Computed values

GGA-PBE gives monoclinic AlIn2Cu3O6 [No. 12] (+1.5% biaxial strain parallel to (010)) (remark: doubtful) a hole mass (harmonic mean over directions) of 1.249 m_e.

GGA-PBEsol gives tetragonal lithium calcium silicate (Li2CaSiO4) [No. 121] (P = 2.5 GPa) (remark: doubtful) a hole mass (harmonic mean over directions) of 2.016 m_e.

GGA-PBEsol gives Pb3Sn2Se2Te3 [I4mm] (+1.5% uniaxial strain along [110]) (remark: doubtful: the gap is so narrow that the bands may be inverted) a hole mass (harmonic mean over directions) of 0.139 m_e.

GGA-PBEsol gives orthorhombic Y2PF3 [No. 65] (remark: doubtful) a hole mass (harmonic mean over directions) of 2.077 m_e.

PBEsol+D3(BJ) predicts that 2H β-gallium selenide (-2.4% biaxial strain parallel to (0001)) has a hole mass (harmonic mean over directions) of 0.259 m_e. When unstrained GaSe (hexagonal, P63/mmc) is measured, the hole mass is 0.2 m_e (along c).

WC gives trigonal ZnPbSeTe [No. 156] a hole mass (harmonic mean over directions) of 0.339 m_e.

r²SCAN gives tetragonal HfZrCa2O6 [No. 123] (remark: doubtful) a hole mass (harmonic mean over directions) of 1.299 m_e.

r²SCAN gives tetragonal BaFCl [No. 129] a hole mass (harmonic mean over directions) of 1.600 m_e.

PBE+D3 predicts that Li5SbO [F-43m] has a hole mass (harmonic mean over directions) of 0.263 m_e.

GGA-PBEsol predicts that Sn4Se5S3 [Cm] (+1% biaxial strain in the (010) plane) (remark: doubtful: the gap is so narrow that the bands may be inverted) has a hole mass (harmonic mean over directions) of 0.517 m_e.

GLLB-SC gives cubic cesium lead bromide ([111] axis strained uniaxially by +1.6%) a hole mass (harmonic mean over directions) of 0.203 m_e. In the lab, unstrained CsPbBr3 (Pnma) shows a hole mass of 0.24 m_e (single crystal, angle-resolved photoelectron spectroscopy).

GGA-PBE predicts that cubic Al2LuLaO6 [No. 225] has a hole mass (harmonic mean over directions) of 0.790 m_e.

DFT-LDA gives MgCdZn4O6 [P3m1] (+1.5% uniaxial strain along [1-100]) (remark: doubtful: the gap is so narrow that the bands may be inverted) a hole mass (harmonic mean over directions) of 0.482 m_e.

GGA-PBEsol predicts that trigonal Cd4Mg2S3Se3 [No. 156] (P = 8 GPa) has a hole mass (harmonic mean over directions) of 0.386 m_e.

GGA-PBE gives cubic ZrHfPb2O6 [No. 225] a hole mass (harmonic mean over directions) of 0.452 m_e.

GGA-PBEsol predicts that monoclinic PbPSe3 [No. 14] has a hole mass (harmonic mean over directions) of 0.820 m_e.

GGA-PBE gives tetragonal Sn2YCsO6 [No. 121] (remark: doubtful) a hole mass (harmonic mean over directions) of 2.662 m_e.

r²SCAN gives rhombohedral silver metaphosphate (AgPO3) [No. 160] a hole mass (harmonic mean over directions) of 2.989 m_e.

GGA-PBE gives MgGeP2 [I-42d] (on the lattice of MgSiP2) a hole mass (harmonic mean over directions) of 0.285 m_e.

GGA-PBEsol predicts that orthorhombic Hf2SrBaO6 [No. 25] (+2% biaxial strain parallel to (100)) (remark: doubtful) has a hole mass (harmonic mean over directions) of 1.365 m_e.

GGA-PBEsol gives Ge3Si3N8 [Pm] (+1.6% biaxial strain in the (010) plane, other dimensions held) (remark: doubtful) a hole mass (harmonic mean over directions) of 7.274 m_e.

GGA-PBE gives cubic silver bromide (AgBr) [No. 216] (+1.5% (001) biaxial strain, out-of-plane dimension fixed) a hole mass (harmonic mean over directions) of 0.607 m_e, an energy relative to the unstrained cell of 2.307 meV/atom and a mean in-plane stress, positive in tension of 0.802 GPa. As measured, unstrained AgBr (Fm-3m) has a hole mass of 1.71 m_e (single crystal, polaron mass; one of two values from band anisotropy, cyclotron resonance).

PBE+D4 predicts that orthorhombic Al2Ga2AsP3 [No. 42] (uniaxial ε_[010] = +2%, ε_⊥ = 0) has a hole mass (harmonic mean over directions) of 0.248 m_e, an energy relative to the unstrained cell of 3.795 meV/atom and a uniaxial stress, positive in tension of 2.984 GPa.

RPBE predicts that rhombohedral PbSi4C5 [No. 160] has a hole mass (harmonic mean over directions) of 0.614 m_e.

GGA-PBE predicts that monoclinic GaLuO3 [No. 12] (remark: doubtful) has a hole mass (harmonic mean over directions) of 1.429 m_e.

GGA-PBEsol gives monoclinic SnSi3O8 [No. 10] ([001] axis strained uniaxially by +0.75%) a hole mass (harmonic mean over directions) of 1.346 m_e, an energy relative to the unstrained cell of 0.347 meV/atom and a uniaxial stress, positive in tension of 1.897 GPa.

GGA-PBE predicts that monoclinic Ta2LuY5O14 [No. 12] has a hole mass (harmonic mean over directions) of 2.241 m_e.

GFN1-xTB (tight binding) predicts that orthorhombic GeSi5 [No. 51] has a hole mass (harmonic mean over directions) of 0.273 m_e.

PW91 gives rhombohedral PbCdTe2 [No. 160] a hole mass (harmonic mean over directions) of 0.503 m_e, an elastic constant C11 of 33.54 GPa, an elastic constant C12 of 23.30 GPa, an elastic constant C13 of 23.23 GPa and an elastic constant C33 of 43.65 GPa.

GGA-PBEsol gives a nanosheet of GaInS2 (constrained to the InGaSe2 lattice) (remark: doubtful) a hole mass (harmonic mean over directions) of 2.287 m_e.

DFT-LDA gives CdZnCl2Br2 [Cm] (+2% biaxial strain in the (100) plane) (remark: doubtful) a hole mass (harmonic mean over directions) of 1.387 m_e.

WC gives Rb2LiLuCl6 [R-3m] a hole mass (harmonic mean over directions) of 1.652 m_e.